Within r2SCAN+rVV10, rhombohedral SnZnO$_3$ (R3m, no. 160) (under biaxial strain of +2.4% in the (0001) plane, other dimensions fixed) is found to have an E$_{strain}$ of 15.65 meV atom⁻¹ and an average of the two in-plane principal stresses (tension taken as positive) of 8.681 GPa.
tetragonal Ga$_2$Sc$_2$Mg (P4/mbm, no. 127) (+1.5% isotropic strain within the (001) plane) was studied in DFT (PBEsol), where its V/N equals 19.5 Å³ per atom. Experiment gives unstrained Ga2Sc2Mg (P4/mbm) a volume of 20.07 Å³/atom (293 K, diffraction).
Hf3GeO8 (P-4m2) was studied in r2SCAN meta-GGA, where its calculated density equals 9.480 g/cm^3, its mean distance to the closest neighbouring atom equals 1.991 Å, its cell length a equals 3.498 Å, its unit-cell parameter c equals 10.54 Å and its mean distance between the germanium site and the 4 closest atoms equals 1.950 Å.
rhombohedral NiCd$_4$Se$_5$ (R3m, no. 160) (under 2 GPa) was studied in DFT-LDA, where its computed band gap equals 0.00 eV.
Within PBE+D3(BJ), trigonal Al$_4$TeSe$_2$S (P3m1, no. 156) (remark: doubtful) is found to have a relative permittivity ε$_r$ (electronic contribution, averaged over directions) of 7.141.
Within DFT-LDA, Ti4Al2CN (P-3m1) (at 5 GPa) is found to have a N(E$_F$) of 0.478 states/eV per atom.
Within PET-MAD-S 1.6 (machine-learned potential), D0a Ni$_3$Nb (under biaxial strain of +1.5% in the (001) plane, other dimensions fixed) is found to have an E$_{strain}$ of 8.000 meV atom⁻¹ and an average of the two in-plane principal stresses (tension taken as positive) of 6.908 GPa.
rhombohedral In$_2$CS (R3m, no. 160) was studied in vdW-DF2, where its elastic stiffness coefficient c$_{44}$ equals 15.33 GPa.
ZrTiO4 (P21) was studied in DFT-LDA, where its V/N equals 10.3 Å³ per atom.
RuNi2AgAl4 (P4/mmm) was studied in DFT-LDA, where its enthalpy of formation equals -0.51 eV/atom.
Within r2SCAN meta-GGA, hexagonal La$_2$O$_3$ is found to have a bulk modulus B of 122 GPa. Experiment gives it a bulk modulus of 113 GPa (A-type hexagonal).
monoclinic ordered Sn$_{0.25}$Si$_{0.75}$ (C2/m, no. 12) was studied in PET-OMAD-S (machine-learned potential), where its V/N equals 23.0 Å³ per atom.
tetragonal SnZrSr$_2$O$_6$ (I4/m, no. 87) was studied in rigid-ion Morse (force field), where its lowest optical phonon frequency at Γ (imaginary shown as negative) equals -45.39 cm^-1.
Within DFT (PBE), LaBiGa2O6 (I-42m) is found to have a calculated density of 8.050 g/cm^3, a mean distance to the closest neighbouring atom of 2.090 Å, a cell length a of 5.508 Å, a unit-cell parameter c of 7.933 Å and a mean distance between the gallium site and the 6 closest atoms of 1.995 Å.
Y6ScInN8 (C2/m) (+4.5% uniaxial strain along [100]) was studied in SevenNet-0 (machine-learned potential), where its V/N equals 14.6 Å³ per atom.
Within PET-OMAD-S (machine-learned potential), AlB2-type NbB$_2$ (P6/mmm, no. 191) (-1.2% isotropic strain within the (0001) plane) is found to have a lowest optical phonon frequency at Γ (imaginary shown as negative) of 400.5 cm^-1.